Simulation summary

Task: estimate the PBE result for orthorhombic W$_{6}$Ir$_{5}$Pt in Pmm2.
Answer: mean density of states in a window of roughly ±0.4 eV centred on E$_{F}$ 0.578 states/eV per atom

Q: What does PBE give for hexagonal MnNiP in P-62m (under biaxial strain of -0.8% in the (11-20) plane)?
A: The magnetic moment is 0.77 Bohr magnetons per atom.

Task: estimate the PBEsol result for Ni3Au3Al2 in R3m (at 20 GPa).
Answer: mean density of states in a window of roughly ±0.2 eV centred on E$_{F}$ 0.490 states/eV per atom

Q: What does r2SCAN give for orthorhombic TiAl$_{3}$ in Cmmm?
A: The mean density of states in a window of roughly ±0.2 eV centred on E$_{F}$ is 0.502 states/eV per atom and the average electron speed at the Fermi level is 4.953 10⁵ m/s.

Q: What does r2SCAN give for trigonal ordered Sb$_{2}$Se$_{0.75}$Te$_{0.25}$ in P3m1 (under biaxial strain of -1.2% in the (0001) plane)?
A: The cell length a is 4.111 Å, the unit-cell edge length c is 24.31 Å, the theoretical density is 6.246 g/cm³, the mean NN distance is 2.890 Å, the min. Te–1NN distance is 3.011 Å and the longest Te bond length in the first coordination shell is 3.732 Å.

Q: What does PBE give for rhombohedral ScIn$_{2}$GaO$_{6}$ in R3 (under biaxial strain of -0.75% in the (0001) plane)?
A: The electron band mass is 0.28 m_e.

Task: estimate the PBE result for MnB2 in P6/mmm (-2.4% biaxial strain in the (11-20) plane) (remark: not the ground state).
Answer: V/N 7.3 Å^3/atom
As measured, unstrained MnB2 (P6/mmm) has a volume of 7.93 Å³/atom (diffraction).

Task: estimate the HSE06@PBE result for a nanosheet of WSeTe (uniaxial Δa/a$_{0}$ = +1%, with a the shortest lattice vector).
Answer: calculated VBM–CBM gap 1.83 eV